First-principles data

## Sb5 Sc1 Se3 Te6 (Cm), 2D sheet, 2-layer stack
r2SCAN results
computed band gap: 0.65 eV

## CaPt3B (P4mm), O substituting for B, 1 in 8
PBEsol results
density of states within about 0.4 eV of the Fermi level: 0.375 states/eV per atom

## As4 Nb3 Te4 V1 (C2)
PBEsol results
volume: 20.1 Å³/atom

## Mo (Im$\bar{3}$m), Ce$_{\mathrm{Mo}}$ center, substitution level 1/32
r2SCAN results
remark: doubtful
substitution energy: 1.60 eV

## (010) Au5 Cu1 surface (Cmmm), t$_{film}$ = 12.2 Å
HSE12s results
work function: 4.79 eV

## Ba2 In1 Zn7 (C222)
SG4 results
density of states within about 0.4 eV of the Fermi level: 0.618 states/eV per atom

## Mo1 Nb1 S2 Se2 (Pm)
rev-vdW-DF2 results
density of states within about 0.4 eV of the Fermi level: 0.380 states/eV per atom

## (11$\bar{2}$0) Co4 Ni3 Pt1 surface (R3m), t$_{film}$ = 6.3 Å
r2SCAN results
magnetic moment: 1.30 μB/atom

## FeB4O7 (Cmcm), Ge substituting for B (site 2 of 2), 1 in 16
PBEsol results
remark: doubtful: the cell isn't fully relaxed
density of states within about 0.4 eV of the Fermi level: 0.245 states/eV per atom
spin polarisation near the Fermi level: -100 %
net spin moment of the cell: 15 μB
largest spin moment on one atom: 3.297 μB

## Ru2PdNiSi4 (Pm)
HSE06 results
volume: 13.3 Å³/atom

## (100) Mg1 Mn1 P1 surface (P4/nmm), t$_{film}$ = 9.3 Å
PBEsol results
computed band gap: 0.00 eV

## Ca1 La1 Zn1 (I4mm)
HSE06 results
computed band gap: 0.00 eV

## Al1 Ti2 W1 (P4/mmm), Zn$_{\mathrm{Al}}$ center, substitution level 1/8
MACE-MPA-0 (machine-learned potential) results
substitution energy: 0.53 eV

## Bi1 N1 O4 (Aem2), neutral Vac$_{\mathrm{O}}$ center (site 1 of 3), calculated in a cell of 48 atoms
rVV10 results
mean outward shift of the defect site's first shell of neighbours: -0.019 Å
largest shift of a host atom: 0.584 Å

## Bi2OS2 (Cmc21)
TASK results
onset of strong absorption (10 per μm): 3.047 eV
reflectance at 589 nm: 27.32 %
refractive index at 589 nm: 3.190
extinction coefficient at 589 nm: 0.000
refractive index at 193 nm: 1.286
extinction coefficient at 193 nm: 2.151

## (100) Ba1 P2 Sr1 Zn1 surface (Cmc2$_{1}$), t$_{film}$ = 8.5 Å
sX-LDA results
computed smallest direct gap: 0.860 eV

## BaFe2C2 (I4/mmm)
r2SCAN results
density of states within about 0.4 eV of the Fermi level: 0.684 states/eV per atom

## (100) As1 Au1 O4 surface (I$\bar{4}$), t$_{film}$ = 12.1 Å
HSEsol+SOC results
remark: doubtful: it includes the strain energy of another functional's geometry
surface energy: 0.41 J/m2

## Co2 Mg3 Y2 (Cmmm)
HSE06 results
density of states within about 0.2 eV of the Fermi level: 0.409 states/eV per atom

## Ag1 Mg5 Rh1 (P4/mmm), Pd$_{\mathrm{Rh}}$ center, substitution level 1/4
r2SCAN+rVV10 results
density of states within about 0.4 eV of the Fermi level: 0.393 states/eV per atom

## Bi1 In1 Mg2 (Pmmn), Cd$_{\mathrm{In}}$ center, substitution level 1/8
N12 results
remark: doubtful: it includes the strain energy of another functional's geometry
substitution energy: -0.02 eV

## MoAl12 (Im-3), Nb substituting for Al, 1 in 48
HSE06 results
substitution energy: 0.46 eV

## (11$\bar{2}$0) Ag2 Al2 Co1 surface (R3m), t$_{film}$ = 4.2 Å
r2SCAN results
work function: 4.45 eV

## Fe5Co2Ni5 (C2/m)
PBEsol results
density: 8.901 g/cm³
mean distance to the nearest neighbour: 2.436 Å
lattice constant a: 10.54 Å
lattice constant b: 3.545 Å
lattice constant c: 7.704 Å
β of the conventional cell: 116.5 °

## In3 Sn1 (Pm$\bar{3}$m), neutral C$_{\mathrm{i}}$ center, 32-atom simulation cell, In-rich chemical potentials
PET-MAD-S 1.6 (machine-learned potential) results
formation energy: 2.68 eV

## (100) Al1 Hf4 P1 surface (I422), t$_{film}$ = 13.1 Å
HSE06 results
remark: doubtful: it includes the strain energy of another functional's geometry
surface energy: 2.52 J/m2

## PbTe3 (P4/nmm), Se substituting for Te (next to 6 Te), 1 in 24
r2SCAN results
remark: doubtful: the k-mesh, or the interpolation on it, may be too coarse
lattice constant a: 4.556 Å
lattice constant c: 12.92 Å
mean distance from the doped site to its 6 nearest neighbours: 3.125 Å

## Ga6 Ge5 (R$\bar{3}$c), Pb$_{\mathrm{Ga}}$ center, substitution level 1/36
r2SCAN+SOC results
remark: doubtful: it includes the strain energy of another functional's geometry
substitution energy: 1.19 eV

## Co3 Fe1 Si4 Y2 (P$\bar{4}$m2), neutral Vac$_{\mathrm{Si}}$ center (next to 2 Co, 2 Fe and 1 Si), supercell size: 40 atoms, reference: pure elements
r2SCAN results
remark: doubtful
formation energy: 3.23 eV

## (100) Ba1 La1 N1 O1 surface (Pca2$_{1}$), t$_{film}$ = 3.7 Å
HISS results
computed band gap: 1.51 eV

## Ba3 Hf2 O7 (I4/mmm)
PBEsol results
remark: doubtful
hole mass (harmonic mean over directions): 1.409 m_e

## D019 MoCo$_{3}$ (P6$_{3}$/mmc)
r2SCAN results
lattice constant a: 5.047 Å
lattice constant c: 4.113 Å
experimental value: a = 5.125, c = 4.113 Å (quoted from experiment)